Calculated properties

With r²SCAN, we obtain for NiFe5B16N16S6 in C2 a maximum local magnetic moment of 3.09 μ_B, a μ_0M_s of 0.00 T, a spin polarization ratio at the Fermi energy (absolute value) of 0.00 % and a magnetic energy difference ΔE = E_other − E_FM (lowest-energy other order) of -341 meV per magnetic atom.

Calculations on Be2 Ge1 La2 Si1 in P6₃mc, no. 186 with r²SCAN yield a maximum local magnetic moment of 0.20 μ_B, a μ_0M_s of 0.12 T and a spin polarization ratio at the Fermi energy (absolute value) of 31 %.

With r²SCAN, we obtain for SrFe4Si2P2 in P4/nmm a maximum local magnetic moment of 2.43 μ_B, a μ_0M_s of 0.00 T, a spin polarization ratio at the Fermi energy (absolute value) of 0.00 % and a magnetic energy difference ΔE = E_other − E_FM (lowest-energy other order) of -163 meV per magnetic atom.

With r²SCAN, we obtain for Rh3 Si1 in I4̄, no. 82 (remark: the magnetic order is undecided) a maximum local magnetic moment of 0.25 μ_B, a μ_0M_s of 0.12 T, a spin polarization ratio at the Fermi energy (absolute value) of 3 % and a magnetic energy difference ΔE = E_other − E_FM (lowest-energy other order) of 0.9 meV per magnetic atom.

Calculations on Co1 F7 Ni1 Sc1 in P2₁/c, no. 14 with r2SCAN+U yield a maximum local magnetic moment of 2.62 μ_B, a μ_0M_s of 0.00 T and a magnetic energy difference ΔE = E_other − E_FM (lowest-energy other order) of -9 meV per magnetic atom.

Calculations on LuCuCo2O4 in P-3m1 with r2SCAN+U yield a maximum local magnetic moment of 2.48 μ_B, a μ_0M_s of 0.00 T and a magnetic energy difference ΔE = E_other − E_FM (lowest-energy other order) of -32 meV per magnetic atom.

Calculations on As4 Ba1 Fe6 O20 in Pm, no. 6 with r2SCAN+U yield a maximum local magnetic moment of 3.84 μ_B, a μ_0M_s of 0.00 T and a magnetic energy difference ΔE = E_other − E_FM (lowest-energy other order) of -150.9 meV per magnetic atom.

Calculations on Mg1 Nb1 in R3̄m, no. 166 with r²SCAN (remark: the magnetic order is undecided) yield a maximum local magnetic moment of 0.15 μ_B, a μ_0M_s of 0.07 T, a spin polarization ratio at the Fermi energy (absolute value) of 5 % and a magnetic energy difference ΔE = E_other − E_FM (lowest-energy other order) of 2 meV per magnetic atom.

With r2SCAN+rVV10, we obtain for F7 Nb1 Sc1 in C2/m, no. 12 a maximum local magnetic moment of 0.52 μ_B, a μ_0M_s of 0.00 T and a magnetic energy difference ΔE = E_other − E_FM (lowest-energy other order) of -5 meV per magnetic atom.

Calculations on Ba2 Cr1 Mn2 O2 P2 in P4/mmm, no. 123 with r²SCAN yield a maximum local magnetic moment of 3.72 μ_B, a μ_0M_s of 0.00 T and a magnetic energy difference ΔE = E_other − E_FM (lowest-energy other order) of -438 meV per magnetic atom.

With r²SCAN, we obtain for Ca1 Ni3 Se4 in Imm2, no. 44 a maximum local magnetic moment of 1.27 μ_B.

Calculations on As4 F24 Fe2 O1 in Pmc2₁, no. 26 with r2SCAN+U+rVV10 yield a maximum local magnetic moment of 3.73 μ_B, a μ_0M_s of 0.00 T and a magnetic energy difference ΔE = E_other − E_FM (lowest-energy other order) of -178 meV per magnetic atom.

Calculations on Ni2 O7 P2 in C2/c, no. 15 with r2SCAN+U yield a maximum local magnetic moment of 1.74 μ_B, a μ_0M_s of 0.00 T and a magnetic energy difference ΔE = E_other − E_FM (lowest-energy other order) of -1.6 meV per magnetic atom.

With r2SCAN+U, we obtain for B1 Co1 O6 W1 in P1̄, no. 2 a maximum local magnetic moment of 3.02 μ_B, a μ_0M_s of 0.00 T and a magnetic energy difference ΔE = E_other − E_FM (lowest-energy other order) of -24 meV per magnetic atom.

With r2SCAN+U+rVV10, we obtain for Cr1 Nb1 O5 in P1, no. 1 (remark: the magnetic order is undecided) a maximum local magnetic moment of 2.29 μ_B, a μ_0M_s of 0.00 T and a magnetic energy difference ΔE = E_other − E_FM (lowest-energy other order) of -1 meV per magnetic atom.

With r2SCAN+U, we obtain for oxyvanite (V₃O₅) a maximum local magnetic moment of 1.39 μ_B, a μ_0M_s of 0.71 T, a spin polarization ratio at the Fermi energy (absolute value) of 100 % and a magnetic energy difference ΔE = E_other − E_FM (lowest-energy other order) of 19 meV per magnetic atom. In the lab, V3O5 (P2/c) shows an ordered moment of 0.67 μB (for V, 1.5 K, neutron powder diffraction).